Calculated properties

TiNb (I41/amd) by PBEsol -> density of states within about 0.2 eV of the Fermi energy 1.679 states/eV per atom
cubic SnSiO4 (F-43m) by rigid-ion Morse (force field) -> lowest optical-branch frequency at the BZ center (negative for an imaginary mode) 76.57 cm⁻¹
monoclinic ScInAl2N4 (P2/m) by PET-OMAD-S (machine-learned potential) -> bulk modulus 219 GPa
orthorhombic MgCuPCl (Pmm2), uniaxial strain ε = +0.75% along [100] by PBE -> average volume per atom 22.9 A^3/atom
tetragonal LaLuAl2O6 (I-42m) by MACE-MPA-0 (machine-learned potential) -> E_form -3.43 eV atom⁻¹
monoclinic IrPtNi6Si8 (Pm), biaxial ε∥ = +2.4%, (001) plane by r²SCAN -> density of states within about 0.4 eV of the Fermi energy 0.262 states/eV per atom
Sb2Ni4O9 (P21) by PBE+U -> average volume per atom 13.4 A^3/atom
cubic Li2AuGe (F-43m), using the Li2AuSn cell parameters by PBE+D3(BJ) (remark: without LO-TO splitting) -> highest optical phonon frequency at Γ 326 cm⁻¹
cubic Li3Ag (Fm-3m) by PET-MAD-S 1.6 (machine-learned potential) -> bulk modulus 26 GPa
C, 2D sheet, +1% in-plane uniaxial strain perpendicular to the shortest lattice vector, other dimensions fixed by LDA (remark: doubtful: the k-mesh, or the interpolation on it, may be too coarse) -> E(ε) − E(0) 2.266 meV per atom, uniaxial stress as force per unit width (positive for tension) 3.172 N/m
In2PAs (Pmn21), -1% uniaxial strain along [100] by PBE -> distance from In to its farthest first-shell neighbor 2.668 Å, average transverse strain 0.266 %
cubic Ba2RuTaO6 (Fm-3m), uniaxial strain ε = +1% along [001] by PET-OMat-S (machine-learned potential) -> E(ε) − E(0) 0.851 meV per atom, uniaxial normal stress (compression negative) 1.974 GPa
Pb3Cd3Sb2WO14 (P321) by PBE -> mh* (harmonic average over directions) 2.191 mₑ
orthorhombic ZrNi7Si8 (Cmmm) by PBEsol -> E_form -0.41 eV atom⁻¹
B2PN, 2D sheet, biaxially strained in plane by +1.5% by PBEsol -> lowest optical-branch frequency at the BZ center (negative for an imaginary mode) 138.4 cm⁻¹
Li2TaNbO6 (Amm2), at 5 GPa by PBEsol -> unit-cell parameter a 5.613 Å, b lattice parameter 6.422 Å, c 7.248 Å, ρ_calc 4.877 g/cm^3, average nearest-neighbour interatomic distance 1.871 Å, minimum first-shell coordination distance d_min of Nb 1.765 Å
S (P3121) by PBE (remark: doubtful: it relaxed to a cell whose proportions differ from the given one's by over 8%) -> VRH shear modulus G 3.90 GPa, Hill-averaged Young's modulus 9.78 GPa, c11 2.33 GPa, c12 0.87 GPa, c13 1.39 GPa; vs measured: S (Fddd): Young's modulus = 19.5 GPa; S (amorphous, glassy): shear modulus = 2.1 GPa (273 K)
trigonal PtS2 (P-3m1) by PBE+D3(BJ) -> average volume per atom 17.2 A^3/atom; vs measured: volume = 18.26 Å³/atom (diffraction)
monoclinic HgZn5Te6 (Cm), -3% (100) biaxial strain, out-of-plane dimension fixed by HSE06@PBE -> computed VBM–CBM gap 1.84 eV
cubic CoCuCr4O8 (F-43m) by RPBE (remark: not the ground state) -> computed VBM–CBM gap 0.00 eV
cubic YP (Fm-3m), using the YAs cell parameters by PBE -> bulk modulus 61 GPa
hexagonal RuRh3 (P63/mmc) by r²SCAN -> density of states within about 0.2 eV of the Fermi energy 1.429 states/eV per atom
tetragonal PbSiGe2 (P-4m2) by PBE (remark: doubtful) -> density of states within about 0.2 eV of the Fermi energy 0.104 states/eV per atom
monoclinic AsGaB2N4 (Pm) by MACE-MPA-0 (machine-learned potential) -> bulk modulus 181 GPa
Ge2CO2 (I-4m2), +1% biaxial strain in the (001) plane by PBE+D3(BJ) -> E(ε) − E(0) 1.916 meV per atom, ⟨σ∥⟩ (tension positive) 2.611 GPa
rhombohedral ScPb3B3 (R3m) by PBE (remark: doubtful: it includes the strain energy of another functional's geometry) -> E_form 0.70 eV atom⁻¹
FeB2 (Pnma), -1% biaxial strain in the (010) plane by r²SCAN -> lowest optical-branch frequency at the BZ center (negative for an imaginary mode) 251.6 cm⁻¹
cubic NiHg (Pm-3m) by SCAN -> average volume per atom 14.9 A^3/atom; vs measured: NiHg (P4/mmm): volume = 13.99 Å³/atom (diffraction)
trigonal SiGe (P-3m1), biaxial ε∥ = -2.4%, (0001) plane by GFN1-xTB (tight binding) -> average volume per atom 22.3 A^3/atom
Li4CdGeO4 (C2/m) by MACE-MPA-0 (machine-learned potential) -> lowest optical-branch frequency at the BZ center (negative for an imaginary mode) -182.9 cm⁻¹
rhombohedral PtBiSb (R3), biaxial ε∥ = -0.5%, (0001) plane by PBEsol -> average volume per atom 23.8 A^3/atom
HgSnS3 (R-3) by HSE03 -> computed minimum direct band gap 1.258 eV